Calculated properties

formula	space group	system	functional	remark	result	measured
SrSiNbVO8	P3	-	mBEEF	-	mean atomic volume 14.2 Å³ per atom	-
Pd2CrTe4	C2/m	spins parallel	GGA-PBEsol	-	mean atomic volume 22.3 Å³ per atom	-
Ni5B2	Cmmm	spins ferromagnetic	GGA-PBEsol	-	magnetic moment 0.13 μB/atom	-
MnRe2O8	P-3m1	+1% biaxial strain in the (0001) plane	CAM-B3LYP	not the ground state	magnetic moment 0.45 μB/atom	-
ZrRuCoGa intermetallic	No. 216	-	PET-OMat-S (machine-learned potential)	-	vL (polycrystal) 5.625 km s⁻¹; isotropic aggregate VS 2.972 km s⁻¹; elastic-constant Debye temperature TD 402.9 K	-
Mo2CoPtAl8 intermetallic	No. 146	-3% (10-10) biaxial strain	GGA-PBEsol	-	density of states N(E) averaged over approximately EF ± 0.4 eV 0.379 states/eV per atom; strain energy Es 24.83 meV/atom; average in-plane stress (tensile positive) -9.180 GPa	-
Mo6Al7 intermetallic	No. 166	-	r²SCAN	-	enthalpy of formation -0.15 eV atom⁻¹	-
Y4RuNi3 intermetallic	No. 139	-	r²SCAN	-	a-axis length 4.771 angstrom; lattice parameter c 27.05 angstrom; volumetric mass density 6.826 g/cm^3; mean nearest-neighbour distance 2.915 angstrom; shortest center-to-vertex distance in the Ni coordination polyhedron 2.907 angstrom; d_max from Ni to its first coordination shell 2.935 angstrom	-
PbSrCrSnO6	F-43m	-	r²SCAN	-	volumetric mass density 7.513 g/cm^3; mean nearest-neighbour distance 2.108 angstrom; a-axis length 7.918 angstrom; Pb-site bond length averaged over the 12 nearest neighbours 2.800 angstrom	-
Cl1 Gd1 O1	No. 129	-	PBEsol+SOC	-	magnetic moment 2.32 μB/atom	-
Al1 F1 N1	No. 12	at the lattice parameters of InNF	rVV10	-	mean nearest-neighbour distance 1.670 angstrom; Al-site bond length averaged over the 5 nearest neighbours 2.575 angstrom	-
CaZnAs (calcium zinc arsenide)	No. 12	-	r²SCAN	-	mean atomic volume 22.7 Å³ per atom	-
rock-salt RbF	Fm-3m	+2% uniaxial strain along [001], other dimensions held	GGA-PBEsol	without LO-TO splitting	highest-frequency Γ mode without LO–TO splitting 151 cm^-1	unstrained RbF (Fm-3m): highest zone-centre phonon = 156 cm⁻¹ (far-infrared reflection)
As1 B4 Bi1 Sb2	No. 38	+0.8% (001) biaxial strain	LAK	-	optical transition energy (median) 5.121 eV	-
F3 I1 Pd1 Rb2	No. 38	-	SevenNet-l3i5 (machine-learned potential)	-	mean atomic volume 24.9 Å³ per atom	-
Ga1 In1 N4 Sn1 Zn1	No. 38	50% unlike-species pairs, Cm ordering	GGA-PBEsol	-	mean atomic volume 13.4 Å³ per atom	-
Sr2CaIrS6 (strontium calcium iridium sulfide)	No. 14	-	GGA-PBEsol	-	density of states N(E) averaged over approximately EF ± 0.4 eV 0.623 states/eV per atom; VRH shear modulus G 24.11 GPa; VRH-averaged elastic modulus E 63.27 GPa; Poisson's ratio (Voigt–Reuss–Hill average) 0.312; vL (polycrystal) 4.393 km s⁻¹; isotropic aggregate VS 2.296 km s⁻¹	-
GdInSe2 (gadolinium indium selenide)	No. 166	-	GGA-PBEsol	-	bulk modulus 41 GPa	-
ordered In0.5Ga0.5P0.5Sb0.5	No. 47	-	HSE	doubtful: it includes the strain energy of another functional's geometry	enthalpy of formation 0.31 eV atom⁻¹	-
S1 Se1	No. 1	pressurized to 3 GPa	HSEsol	-	calculated band gap Eg 1.89 eV	-
CH4N2O	No. 62	pressurized to 2 GPa	HSE06+D3	-	mean atomic volume 7.4 Å³ per atom	-
wurtzite HgS	P63mc	-	LDA	-	VRH shear modulus G 16.92 GPa; VRH-averaged elastic modulus E 47.50 GPa; c33 100.3 GPa; c44 14.13 GPa; isotropic aggregate VS 1.457 km s⁻¹; elastic-constant Debye temperature TD 169.8 K	HgS (cinnabar, P3121): transverse speed of sound = 1.27 km/s; HgS (phase not stated): Debye temperature = 152 K (calorimetric, extrapolated to 0 K)
C18H10F3NO6S4	No. 2	pressurized to 3 GPa	r²SCAN+D3(BJ)	-	mean atomic volume 9.9 Å³ per atom	C18H10F3NO6S4 (P-1) at ambient pressure: volume = 11.74 Å³/atom (300 K, diffraction)
Sc2S3 (scandium sulfide)	No. 70	+2.4% (001) biaxial strain	r²SCAN	doubtful	effective mass of electrons 0.53 m₀	-